First-principles data

Task: estimate the r2SCAN meta-GGA result for the point defect Se<sub>S</sub><sup>0</sup> in a sheet of GeSSe (48-atom supercell) (remark: doubtful).
Answer: ionisation energy 6.29 eV

Q: What does HSE06 hybrid DFT give for thortveitite-type O<sub>7</sub>V<sub>2</sub>Zn<sub>2</sub>?
A: The theoretical E<sub>g</sub> is 3.41 eV.

Task: estimate the PBE0 result for the point defect V<sub>O</sub><sup>0</sup> (next to 6 Mg) in Mg<sub>3</sub>O<sub>5</sub>Zn<sub>2</sub> in R-3m (40-atom supercell) (remark: doubtful).
Answer: theoretical maximum gap around the Fermi energy 1.989 eV

Task: estimate the PET-OMat-S (machine-learned potential) result for CrO<sub>6</sub>W in Imma (remark: doubtful: it relaxed to a cell whose proportions differ from the given one's by over 8%).
Answer: shear modulus (VRH average) 30.48 GPa, modulus of elasticity (Hill average) 72.04 GPa, maximum phonon frequency at Γ (simulation cell) 1011 cm-1, ν (Hill average) 0.182, longitudinal wave velocity of the polycrystalline aggregate 4.261 km s⁻¹ and polycrystalline shear wave velocity 2.657 km s⁻¹

Task: estimate the PET-OMAD-S (machine-learned potential) result for the (010) surface of Nb<sub>3</sub>Zr in Cmmm (12.0 Å slab).
Answer: surface energy 1.77 J/m²

Q: What does DFT (PBE) give for Al<sub>2</sub>LaO<sub>6</sub>Y in P4/mmm?
A: The excess enthalpy over a mechanical mixture of Pm-3m LaAlO<sub>3</sub> and Pm-3m YAlO<sub>3</sub> is 4.084 meV/atom.

Q: What does MACE-MPA-0 (machine-learned potential) give for NiPtSi in F-43m?
A: The formation enthalpy is -0.61 eV atom⁻¹.

Task: estimate the PW91 result for FO<sub>19</sub>Sc<sub>4</sub>Si<sub>4</sub>Y<sub>4</sub> in P1.
Answer: maximum spin magnetic moment on a single atom 0.310 μ_B

Q: What does LDA (VWN) give for the (111) surface of PdPt<sub>3</sub> in Pm-3m (9.1 Å slab) (remark: doubtful: it includes the strain energy of another functional's geometry)?
A: The surface energy is 2.08 J/m².

Q: What does GFN1-xTB (tight binding) give for the point defect Al<sub>Si</sub> (site 3 of 5) in CSi<sub>5</sub> in P-6m2 (1-in-30 replacement)?
A: The density of states within about 0.4 eV of the Fermi energy is 0.142 states/eV per atom.

Task: estimate the DFT-LDA result for SnSi2Ge3 in I-4m2 (remark: doubtful: the gap is so narrow that the bands may be inverted).
Answer: average electron effective mass 0.11 m0

Task: estimate the DFT (PBE) result for the point defect Zn<sub>In</sub> (next to 6 Sb) in InSb in Cmcm (1-in-12 replacement).
Answer: ΔE<sub>sub</sub> 0.49 eV

Q: What does DFT (PBEsol) give for TiNbSi4 in F222?
A: The density of states within about 0.2 eV of the Fermi energy is 0.257 states/eV per atom.

Q: What does DFT (PBE) give for a (10-10)-oriented film of Ag (around 10 angstroms thick, outermost silver swapped out for gold)?
A: The density of states within about 0.2 eV of the Fermi energy is 0.277 states/eV per atom.

Q: What does WC give for GaInSSe in R3m?
A: The directional harmonic mean hole mass ⟨1/m<sub>h</sub>*⟩⁻¹ is 0.250 m0.

Q: What does DFT (PBEsol) give for WMn in Cmm2?
A: The cell length a is 3.121 Å, the lattice constant b is 4.248 Å, the unit-cell edge length c is 12.12 Å, the volumetric mass density is 14.81 g/cm^3, the mean nearest-neighbor separation is 2.482 Å and the shortest nearest-neighbor distance is 2.336 Å.

Q: What does DFT (PBE) give for Sb-site Hf in a sheet of GeBiSbTe4 (substitution level 1/4) (remark: doubtful)?
A: The net spin magnetisation per cell is 0.333 μ_B and the maximum spin magnetic moment on a single atom is 0.059 μ_B.

Task: estimate the PET-OMAD-S (machine-learned potential) result for Cd<sub>3</sub>Hg<sub>3</sub>S<sub>3</sub>SeTe<sub>2</sub> in P31m.
Answer: shear modulus (VRH average) 13.41 GPa, modulus of elasticity (Hill average) 36.86 GPa, maximum phonon frequency at Γ (simulation cell) 260.1 cm-1, excess enthalpy over a mechanical mixture of P3m1 CdHgSTe and P3m1 CdHgSSe -0.239 meV/atom, ν (Hill average) 0.374 and longitudinal wave velocity of the polycrystalline aggregate 3.174 km s⁻¹

Q: What does HSE06@PBE give for a two-dimensional crystal of AgAlCl<sub>4</sub> in C2/m (thickness of 3 layers)?
A: The theoretical minimum direct band gap is 4.710 eV.

Q: What does MACE-MPA-0+D3(BJ) (machine-learned potential) give for Ba<sub>3</sub>In<sub>2</sub>O<sub>6</sub> in I4/mmm?
A: The V/N is 17.7 Å³ per atom.
Experimentally, it has a volume of 17.29 Å³/atom (diffraction).

Task: estimate the PBE+D3 result for a (100)-oriented film of AlGa<sub>4</sub>P<sub>5</sub> (t<sub>film</sub> ≈ 9 Å, surface ∥ parent {310}_cubic, outermost Ga → In).
Answer: ionisation energy 4.47 eV

Task: estimate the MACE-MPA-0 (machine-learned potential) result for Pb substituting for Ga in chalcopyrite CuGaSe2 in I-42d (1 in 8).
Answer: ΔE<sub>sub</sub> 1.28 eV

Q: What does DFT (PBE) give for the (11-20) surface of CuInS<sub>2</sub> in P6<sub>3</sub>/mmc (5.9 Å slab)?
A: The conduction band minimum below the vacuum level is 4.48 eV.
As measured, CuInS2 (chalcopyrite, I-42d) has an electron affinity of 4.04 eV.

Q: What does DFT-LDA give for the point defect V<sub>Ge</sub><sup>0</sup> (next to 3 Ge and 1 Si) in GeSi<sub>3</sub> in P2<sub>1</sub>/m (32-atom simulation cell, Ge-rich chemical potentials) (remark: doubtful: it includes the strain energy of another functional's geometry)?
A: The ΔE<sub>f</sub> is 2.80 eV.

Task: estimate the DFT-LDA result for GeSn in Imm2.
Answer: density of states within about 0.4 eV of the Fermi energy 0.091 states/eV per atom

Task: estimate the DFT (PBEsol) result for the point defect K<sub>Lu</sub><sup>0</sup> in F<sub>4</sub>KLu in R-3m (24-atom cell, chemical potentials of the pure elements) (remark: doubtful).
Answer: ΔE<sub>f</sub> 12.83 eV

Q: What does DFT (PBE) give for the point defect Al<sub>Au</sub><sup>0</sup> in Al<sub>4</sub>AuCu in I422 (24-atom supercell)?
A: The density of states within about 0.4 eV of the Fermi energy is 0.299 states/eV per atom.

Task: estimate the HSE06 hybrid DFT result for GaAl3Sb2As2 in Amm2 (remark: doubtful: it includes the strain energy of another functional's geometry).
Answer: excess enthalpy over a mechanical mixture of Amm2 GaAl<sub>3</sub>As<sub>4</sub> and Amm2 GaAl<sub>3</sub>Sb<sub>4</sub> 35.42 meV/atom

Q: What does PBE+D3(BJ) give for a sheet of BiInSe3 in C2/m (1 layer)?
A: The mean nearest-neighbor separation is 2.771 Å, the out-of-plane distance between the outermost atoms is 6.795 Å, the cell length a is 4.027 Å and the lattice constant b is 7.010 Å.

Q: What does rev-vdW-DF2 give for ZrSnS4 in Imma?
A: The V/N is 23.7 Å³ per atom.

Task: estimate the PBE+D3(BJ) result for Sb substituting for Te (site 2 of 3) in W4Se5Te3 in P3m1 (1 in 9).
Answer: ΔE<sub>sub</sub> 1.22 eV

Task: estimate the HSE06@PBE result for the (11-20) surface of AlGaN<sub>2</sub> in P3m1 (6.3 Å slab).
Answer: theoretical E<sub>g</sub> 3.53 eV